Calculated properties

* beta-InSe (P63/mmc), +0.5% biaxial strain in the (0001) plane: MACE-MPA-0+D3(BJ) (machine-learned potential) (remark: without LO-TO splitting) maximum zone-center phonon frequency (no LO-TO splitting) 220 cm^-1; vs lab value: unstrained InSe (P63/mmc): highest zone-centre phonon = 227 cm⁻¹ (micro-Raman at room temperature)
* NaCl-type LaBi, lattice parameters set to LaSb values: DFT-PBE (remark: without LO-TO splitting) maximum zone-center phonon frequency (no LO-TO splitting) 117 cm^-1
* ordered Ga0.5Al0.5Bi (P3m1, #156), uniaxial ε_[0001] = -2.4%, ε⊥ = 0: DFT-PBEsol (remark: without LO-TO splitting) maximum zone-center phonon frequency (no LO-TO splitting) 291 cm^-1
* Fe3 Mn1 (R-3m, #166): MEAM (force field) (remark: without LO-TO splitting) maximum zone-center phonon frequency (no LO-TO splitting) 277 cm^-1
* Li3AgCl3Br (I4mm), +2% uniaxial strain along [110], other dimensions held: DFT-PBE (remark: without LO-TO splitting) maximum zone-center phonon frequency (no LO-TO splitting) 283 cm^-1
* ordered Sn0.125Ge0.125Si0.75 (R3m, #160): GFN1-xTB (tight binding) (remark: without LO-TO splitting) maximum zone-center phonon frequency (no LO-TO splitting) 452 cm^-1
* AlB5N3P3 (Amm2): GFN1-xTB (tight binding) (remark: without LO-TO splitting) maximum zone-center phonon frequency (no LO-TO splitting) 1452 cm^-1
* Mo1 S1 Se1, freestanding sheet, -2% in-plane biaxial strain: PET-OMAD-S (machine-learned potential) (remark: without LO-TO splitting) maximum zone-center phonon frequency (no LO-TO splitting) 429 cm^-1
* TaTi2MoCN3 (P3m1): SevenNet-l3i5 (machine-learned potential) (remark: without LO-TO splitting) maximum zone-center phonon frequency (no LO-TO splitting) 617 cm^-1
* Li4OS (P-43m): PBEsol+D3(BJ) (remark: without LO-TO splitting) maximum zone-center phonon frequency (no LO-TO splitting) 764 cm^-1
* Cd2 Rh1 (P4/mmm, #123): MACE-MPA-0 (machine-learned potential) (remark: without LO-TO splitting) maximum zone-center phonon frequency (no LO-TO splitting) 193 cm^-1
* K2 O2 Sn1 (Immm, #71): AM05 (remark: without LO-TO splitting) maximum zone-center phonon frequency (no LO-TO splitting) 333 cm^-1
* ordered InAs0.25Sb0.75 (P-4m2, #115), P = 2 GPa: DFT-PBE (remark: without LO-TO splitting) maximum zone-center phonon frequency (no LO-TO splitting) 194 cm^-1
* Cd2 Pb1 Se1 Te2 (Cm, #8): DFT-r2SCAN (remark: without LO-TO splitting) maximum zone-center phonon frequency (no LO-TO splitting) 174 cm^-1
* Ga3 P1 Sb2 (Imm2, #44), (010) in-plane biaxial strain of -2.4%: DFT-r2SCAN (remark: without LO-TO splitting) maximum zone-center phonon frequency (no LO-TO splitting) 359 cm^-1
* Ta6GeSi (Pm-3): MACE-MPA-0 (machine-learned potential) (remark: without LO-TO splitting) maximum zone-center phonon frequency (no LO-TO splitting) 233 cm^-1
* ordered CdS0.5Se0.5 (P3m1, #156): PET-MAD-S 1.6 (machine-learned potential) (remark: without LO-TO splitting) maximum zone-center phonon frequency (no LO-TO splitting) 260 cm^-1
* ordered Cd0.5Hg0.5S0.5Te0.5 (P3m1, #156): Stillinger-Weber (force field) (remark: without LO-TO splitting) maximum zone-center phonon frequency (no LO-TO splitting) 328 cm^-1
* Ag1 Cu1 Li1 S2 (C2/m, #12): SevenNet-0 (machine-learned potential) (remark: without LO-TO splitting) maximum zone-center phonon frequency (no LO-TO splitting) 463 cm^-1
* Hf1 O4 Sn1 (Cm, #8): DFT-r2SCAN (remark: without LO-TO splitting) maximum zone-center phonon frequency (no LO-TO splitting) 872 cm^-1
* TiSnS3Se (P3m1): r2SCAN+rVV10 (remark: without LO-TO splitting) maximum zone-center phonon frequency (no LO-TO splitting) 370 cm^-1
* graphite (C) (P63/mmc), +1% biaxial strain in the (0001) plane: optB88-vdW (remark: without LO-TO splitting) maximum zone-center phonon frequency (no LO-TO splitting) 1518 cm^-1; vs lab value: unstrained C (graphite, P63/mmc): highest zone-centre phonon = 1587 cm⁻¹ (single crystal, E1u mode, infrared-active)
* B1 O4 Sb1 (I-4, #82): DFT (LDA) (remark: without LO-TO splitting) maximum zone-center phonon frequency (no LO-TO splitting) 944 cm^-1
* alpha-GeTe (R3m): DFT-PBE (remark: without LO-TO splitting) maximum zone-center phonon frequency (no LO-TO splitting) 135 cm^-1; vs lab value: highest zone-centre phonon = 127 cm⁻¹ (rhombohedral ferroelectric, Raman scattering)